DFT results

[WC+SOC] NbPt (Pmma), under +3.6% shear between [010] and [001]: density of states within about 0.2 eV of the Fermi level = 0.881 states/eV per atom, mean Fermi velocity = 3.837 10⁵ m/s
[HSE06+D3] carbon bisulfide (Cmce), (001) plane strained biaxially by -0.8%: lattice constant a = 6.581 Å, lattice constant b = 5.528 Å, density = 1.433 g/cm³, mean distance to the nearest neighbour = 1.542 Å, shortest distance from C to its first shell of neighbours = 1.542 Å, longest distance from C to its first shell of neighbours = 1.542 Å [measured: CS2 (Cmce): a = 6.344, b = 5.524, c = 8.997 Å (single crystal, 143 K, single-crystal X-ray diffraction, on the paper's own axes); unstrained CS2 (Cmce): density = 1.554 g/cm³]
[GGA-PBEsol] Pb2LiCuS2F2 (P-4m2), (001) plane strained biaxially by -1.2%: electron effective mass = 0.43 m_e
[r²SCAN+D3(BJ)] C4H9NO2Se (P-1), +1% strain along [010], no Poisson relaxation: mean distance to the nearest neighbour = 1.152 Å, shortest distance from Se to its first shell of neighbours = 1.468 Å, longest distance from Se to its first shell of neighbours = 1.468 Å
[r²SCAN] MgTi2O4 (Cmcm), (001) plane strained biaxially by -1.5%: lattice constant a = 2.835 Å, lattice constant b = 9.438 Å, lattice constant c = 10.02 Å, density = 4.558 g/cm³, mean distance to the nearest neighbour = 2.017 Å, shortest distance from Mg to its first shell of neighbours = 2.044 Å [measured: unstrained MgTi2O4 (spinel, Fd-3m): density = 4.05 g/cm³ (pycnometry)]
[HSE] Ti4O5 (I4/m), (100) plane strained biaxially by -2%: volume = 9.8 Å³/atom
[r²SCAN] Sr5CaCd4 (P4/mmm), -1% biaxial strain in the (001) plane: volume = 35.7 Å³/atom
[GGA-PBEsol] Y6As2P3Te (C2/m) (remark: without LO-TO splitting): highest zone-center phonon = 310 cm-1
[r²SCAN+rVV10] urea (CH4N2O) (P-421m): volume = 8.5 Å³/atom [measured: volume = 9.11 Å³/atom (293 K, diffraction)]
[GGA-PBEsol] Co3Ga2B2 (Cmmm): elastic Debye temperature = 447.9 K
[DFT-LDA] YBrClI (P-1): calculated band gap = 2.43 eV
[GGA-PBEsol] Au3AsSe3 (R3c): electron effective mass = 0.21 m_e
[optB86b-vdW] Hf2TaS5Te (P3m1): density of states within about 0.2 eV of the Fermi level = 0.365 states/eV per atom
[HSE] BeZn2Se2Te (P3m1), (10-10) plane strained biaxially by +1.5%: calculated smallest direct gap = 1.463 eV, hole mass (harmonic mean over directions) = 0.333 m_e, energy relative to the unstrained cell = 3.657 meV/atom, mean in-plane stress, positive in tension = 1.749 GPa
[r²SCAN] Ti2Ag (I4/mmm), -0.75% uniaxial strain along [001]: lattice constant a = 2.951 Å, lattice constant c = 11.76 Å, density = 6.605 g/cm³, mean distance to the nearest neighbour = 2.826 Å, shortest distance from Ti to its first shell of neighbours = 2.790 Å, longest distance from Ti to its first shell of neighbours = 2.951 Å [measured: unstrained Ti2Ag (MoSi2 type (C11b), I4/mmm): a = 2.96, c = 11.85 Å (converted to the accepted unit cell)]
[GAM] Ti3Co2NiSi3 (Cm) (remark: doubtful: it includes the strain energy of another functional's geometry): formation energy = -0.07 eV/atom
[HSE] La4PtO8 (Cmmm): lattice constant a = 5.508 Å, lattice constant b = 12.62 Å, lattice constant c = 5.385 Å, density = 7.799 g/cm³, mean distance to the nearest neighbour = 2.126 Å, shortest distance from O to its first shell of neighbours = 1.959 Å
[r²SCAN] Sr5PbSe6 (P-31m): density = 4.981 g/cm³, mean distance to the nearest neighbour = 3.146 Å, lattice constant a = 7.536 Å, lattice constant c = 7.586 Å, mean distance from the Se site to its 6 nearest neighbours = 3.148 Å
[r²SCAN+rVV10] Fe5Ni6Sn (C2/m) (remark: doubtful: it includes the strain energy of another functional's geometry): formation energy = -0.06 eV/atom
[HSE] Sr3MnO (Pm-3m) (remark: doubtful): spin polarisation near the Fermi level = 3.57 %
[PET-OMAD-S (machine-learned potential)] In4SiS3 (Pmmm): energy relative to the I4/mmm order = 6.803 meV/atom
[rVV10] Sn2HgS3 (I4/mmm): bulk modulus = 57 GPa
[DFT-LDA] Fe2Al3Si (Fd-3m): density of states within about 0.4 eV of the Fermi level = 0.590 states/eV per atom
[GGA-PBEsol] BaAg5 (P6/mmm): volume = 21.6 Å³/atom [measured: volume = 22.42 Å³/atom (diffraction)]